{"compound": "rutile titanium(IV) oxide", "system": "on the r2SCAN structure", "lab value": "smallest direct gap 3.2 eV (rutile)", "method": "r2SCAN0", "calculated Eg (direct) [eV]": 4.42}
{"compound": "BaGd2CuO5", "space_group": "Pnma", "method": "B3LYP", "spin magnetic moment of Gd [Bohr magnetons]": 6.88, "spin magnetic moment of Cu [Bohr magnetons]": 0.67}
{"compound": "Ca₂CuO₃ (dicalcium cuprate)", "space_group": "Immm, No. 71", "lab value": "a = 3.259, b = 3.779, c = 12.239 Å (diffraction, on the paper's own axes)", "method": "r2SCAN+D4", "a-axis lattice constant [Å]": 3.234, "b lattice parameter [Å]": 3.766, "c-axis lattice parameter [Å]": 12.118}
{"compound": "BaIrO₃ (barium iridium trioxide)", "space_group": "Pm3̄m, No. 221", "method": "MS2", "spin magnetic moment of Ir [Bohr magnetons]": 0.00}